DFT (PBEsol) run on In2CS (R3m), (11-20) surface, 7.6 Å film finished: theoretical E_gap = 0.6 eV
HSE06@PBE run on GaAl2As3 (P3m1), (11-20) surface, 4.0 Å film finished: theoretical E_gap = 2.5 eV
DFT-LDA run on AlB2-type ScB2(11-20) (P6/mmm), 4.7 Å slab finished: theoretical E_gap = 0.0 eV; vs experimental value: bulk ScB2 (P6/mmm): band gap = 0 eV (a metal, no gap)
DFT (PBEsol) run on polar orthorhombic HfO2 (Pca2_1) finished: theoretical E_gap = 4.3 eV; vs experimental value: HfO2 (phase not stated): band gap = 5.8 eV
HSE06@PBE run on ferroelectric LiNbO3(11-20) (R3c), 5.1 Å slab finished: theoretical E_gap = 5.5 eV; vs experimental value: bulk LiNbO3 (R3c): optical gap = 3.72 eV (single crystal, nominally pure, congruent composition (Li-deficient), optical transmission edge)
optB86b-vdW run on RuMnO4 (Cmmm), (010) surface, 6.4 Å film (remark: doubtful) finished: theoretical E_gap = 0.0 eV
RPBE+D3 run on wurtzite GaAs(10-10) (P6_3mc), 6.9 Å slab finished: theoretical E_gap = 1.3 eV; vs experimental value: bulk GaAs (zincblende, F-43m): band gap = 1.43 eV
DFT (PBEsol) run on PdAuCuSn2 (P3m1) finished: theoretical E_gap = 0.0 eV
r2SCAN meta-GGA run on ZrGeTe4(1 1 0) (Cmc2_1), 11.5 Å slab finished: theoretical E_gap = 0.5 eV; vs experimental value: ZrGeTe4 (Cmc21): optical gap = 0.5 eV (roughly, an indirect gap, at room temperature, from a Tauc plot, on bulk flakes)
DFT (PBEsol) run on Sc2GaN3, (10-10) film, about 8 Å thick ({211} on the underlying cubic axes), with Al for the outermost Sc finished: theoretical E_gap = 0.6 eV
r²SCAN+D3(BJ) run on HfTiS2Se2 (P2/m) finished: theoretical E_gap = 0.3 eV
WC run on Fe2CuPdN (P4/mmm) finished: theoretical E_gap = 0.0 eV
DFT-LDA run on Zr2TiSnN4Cl4 (Fmm2), atomically thin sheet, 2 monolayers finished: theoretical E_gap = 1.2 eV
PBE0@PBE run on InGa2As3 (Imm2), (100) surface, 6.1 Å film finished: theoretical E_gap = 1.5 eV
HSE06 hybrid DFT run on ZrSiS (P4/nmm) finished: theoretical E_gap = 0.0 eV; vs experimental value: band gap = 0 eV (tetragonal layered, metallic, no gap)
DFT (PBEsol) run on Ga3Al3As2P4 (Cm) finished: theoretical E_gap = 1.3 eV
r²SCANh run on β-InGaO3(1 0 0), 6.4 Å slab finished: theoretical E_gap = 3.5 eV; vs experimental value: bulk InGaO3 (β-Ga2O3 type, C2/m): band gap = 3.3 eV (approximate)
r²SCAN+D3(BJ) run on chalcopyrite-type ZnGeP2(1 1 0), 9.7 Å slab finished: theoretical E_gap = 0.9 eV; vs experimental value: bulk ZnGeP2 (I-42d): band gap = 2.2 eV
DFT-LDA run on half-Heusler MnPtSb(1 1 0), 8.8 Å slab finished: theoretical E_gap = 0.0 eV
r²SCAN+rVV10 run on TiTaSi4(1 1 0) (F222), 6.2 Å slab finished: theoretical E_gap = 0.0 eV
HSE06@PBE run on Hf2ZrSi3O12 (P1) finished: theoretical E_gap = 6.5 eV
r2SCAN meta-GGA run on MnNiAlSi(1 1 0) (F-43m), 4.0 Å slab finished: theoretical E_gap = 0.0 eV
DFT (PBEsol) run on paratellurite (TeO2), (1 0 1) facet, 8.1 Å slab finished: theoretical E_gap = 2.3 eV; vs experimental value: bulk TeO2 (α, P41212): optical gap = 3.75 eV
HSEsol run on 4H-SnS2 (P63mc) finished: theoretical E_gap = 1.8 eV; vs experimental value: band gap = 2.22 eV (4-layer polytype, optical absorption)
vdW-DF run on In2Ga2AsPSb2 (Cm) finished: theoretical E_gap = 0.0 eV
r²SCAN+D4 run on 2H-AlP(10-10), 16.7 Å slab finished: theoretical E_gap = 2.1 eV; vs experimental value: bulk AlP (phase not stated): band gap = 2.45 eV (approximate)
PBEsol+D3 run on PbSnI4 (P2/m), atomically thin sheet, 3 monolayers finished: theoretical E_gap = 1.9 eV
PBE0@PBE run on CaGaGeH (P3m1), (11-20) surface, 8.3 Å film finished: theoretical E_gap = 1.7 eV
GW (G0W0@PBE) run on ferroelectric LiTaO3 (R3c) finished: theoretical E_gap = 5.2 eV; vs experimental value: band gap = 4.5 eV (UV absorption edge)
HSE06@PBE run on BeZnO2(1 1 0) (I-42d), 4.6 Å slab finished: theoretical E_gap = 4.4 eV
DFT (PBE) run on Na2In3Sn2Pb (Pmmm) finished: theoretical E_gap = 0.0 eV
DFT-LDA run on beta-GaSe (P6_3/mmc), atomically thin sheet, number of layers: 1 finished: theoretical E_gap = 2.1 eV; vs experimental value: GaSe (P63/mmc): band gap = 2.3 eV (film, 3 layers, 77 K, scanning tunnelling spectroscopy)